Calculated properties

Formula	Space group	observed	Functional	E_f [eV per atom]
tetragonal N5 Ti4	I4/m, tetragonal	-	DFT (PBEsol)	-1.6
usovite (Ba2CaMgAl2F14)	-	-	DFT (r2SCAN)	-4.1
rhombohedral Ca1 F6 Ni1	R-3, rhombohedral	-	DFT (r2SCAN)	-2.7
rhombohedral Cd1 Cs2 Pt2	R-3m, rhombohedral	-	r²SCAN+rVV10	-0.2
tetragonal Be1 Co1 Ta4	P4/mcc, tetragonal	-	DFT (r2SCAN)	-0.2
cubic Cu15 Ge4	I-43d, cubic	-	DFT (r2SCAN)	0.0
rhombohedral Fe7 Mn6	R-3m, rhombohedral	-	DFT (r2SCAN)	0.0
hexagonal B1 Co1 Ta1	P-62m, hexagonal	-	DFT (r2SCAN)	-0.6
orthorhombic LaSb2 (lanthanum diantimonide)	Cmce, orthorhombic	formation enthalpy -276 kJ/mol (300 K, direct-reaction isoperibol calorimetry)	r²SCAN+rVV10	-1.0
orthorhombic Ce1 Cu1 Ir1	Imma, orthorhombic	-	DFT (r2SCAN)	-0.5
monoclinic Ag1 Bi2 Cl1 S3	P2_1/m, monoclinic	-	r²SCAN+rVV10	-0.6
orthorhombic B4 F9 P1	Pnma, orthorhombic	-	DFT (r2SCAN)	-2.4
Ag16PdSn7Te16Se8	Pm	-	r²SCAN+rVV10	-0.1
monoclinic Ba8 La15 O32 Ti1	C2/m, monoclinic	-	DFT (r2SCAN)	-3.4
monoclinic Bi1 I16 O80 Pr15	C2, monoclinic	-	DFT (r2SCAN)	-1.5
triclinic Al8 As1 In3 P12	P1, triclinic	-	DFT (r2SCAN)	-0.5